{"formula": "CoCu3", "sg": "R-3m", "case": "-4.5% biaxial strain in the (11-20) plane, other dimensions held", "xc": "DFT (PBEsol)", "magnetic moment [μ_B/atom]": 0.32}
{"formula": "VAsBr", "case": "2D slab, in-plane εxx = εyy = +1%", "xc": "DFT (PBEsol)", "magnetic moment [μ_B/atom]": 0.20}
{"formula": "Fe₃Co₂Cu₇", "sg": "P4̄m2, no. 115", "xc": "RPBE", "magnetic moment [μ_B/atom]": 0.97}
{"formula": "CoPtNi₂", "sg": "P2/m, no. 10", "xc": "DFT (LDA)", "magnetic moment [μ_B/atom]": 0.87}
{"formula": "MgMnBr₄", "case": "2D slab", "xc": "DFT (r2SCAN)", "magnetic moment [μ_B/atom]": 0.83}
{"formula": "CrNbCSi", "sg": "R3m, no. 160", "case": "pressure: 4.5 GPa", "xc": "DFT (PBEsol)", "magnetic moment [μ_B/atom]": 0.02}
{"formula": "BaFe₂TiO₆", "sg": "R3, no. 146", "case": "[0001] axis strained uniaxially by +1%", "xc": "DFT (PBEsol)", "magnetic moment [μ_B/atom]": 0.00}
{"formula": "FePd2Pt", "sg": "Pmmm", "case": "on the lattice of FeCo2Pt", "xc": "DFT (PBEsol)", "magnetic moment [μ_B/atom]": 0.84}
{"formula": "NiPSe₃", "sg": "R3, no. 146", "case": "-1.5% equibiaxial strain in (0001)", "xc": "r2SCAN+rVV10", "magnetic moment [μ_B/atom]": 0.00}
{"formula": "LiMnRhF₆", "sg": "P4₂nm, no. 102", "xc": "DFT (r2SCAN)", "magnetic moment [μ_B/atom]": 0.56}
{"formula": "rutile-type VF₂", "xc": "r2SCAN0", "magnetic moment [μ_B/atom]": 1.00}
{"formula": "WFeCu₂Sb₂", "sg": "P4mm, no. 99", "case": "under uniaxial strain of +4.5% in the [110] direction, other dimensions fixed", "xc": "DFT (PBEsol)", "magnetic moment [μ_B/atom]": 0.00}
{"formula": "LiLa4NiO8", "sg": "Cmmm", "xc": "DFT (r2SCAN)", "magnetic moment [μ_B/atom]": 0.07}
{"formula": "KNaNiF₄", "sg": "Fmm2, no. 42", "case": "+2% equibiaxial strain in (110)", "xc": "DFT (PBE)", "magnetic moment [μ_B/atom]": 0.00}
{"formula": "L10 FePt", "sg": "P4/mmm, no. 123", "case": "+1.6% equibiaxial strain in (001)", "xc": "DFT (PBE)", "magnetic moment [μ_B/atom]": 1.68, "lab value": "unstrained FePt (P4/mmm): net moment = 1.7 μB/atom"}
{"formula": "β-Co", "xc": "DFT (PBE)", "magnetic moment [μ_B/atom]": 1.70, "lab value": "saturation moment per atom = 1.7 μB (fcc, bulk phase value)"}
{"formula": "KLiMn₃O₆", "sg": "C2, no. 5", "case": "pressure: 12 GPa", "xc": "AM05", "magnetic moment [μ_B/atom]": 0.27}
{"formula": "LaMnSi₂", "sg": "Cmcm, no. 63", "xc": "DFT (LDA)", "magnetic moment [μ_B/atom]": 0.41, "lab value": "saturation moment per atom = 0.45 μB (powder, 4.2 K, magnetisation extrapolated to infinite field)"}
{"formula": "CuCl₂", "case": "2D slab, uniaxially strained in-plane by +3%, normal to a shortest lattice vector", "xc": "WC", "remark": "doubtful", "magnetic moment [μ_B/atom]": 0.04}
{"formula": "GdOs2Si2", "sg": "I4/mmm", "xc": "PBEsol+U", "magnetic moment [μ_B/atom]": 1.44}
{"formula": "Mn2PF", "sg": "Pm", "xc": "hybrid DFT (HSE06)", "magnetic moment [μ_B/atom]": 0.00}
{"formula": "FeCo₂Pd", "sg": "P4/mmm, no. 123", "xc": "DFT (PBEsol)", "magnetic moment [μ_B/atom]": 1.62}
{"formula": "LiCoFeF₆", "sg": "P321, no. 150", "xc": "PBE+U", "magnetic moment [μ_B/atom]": 0.22}
{"formula": "SnReS₂Se₂", "sg": "Cm, no. 8", "xc": "HSEsol", "magnetic moment [μ_B/atom]": 0.26}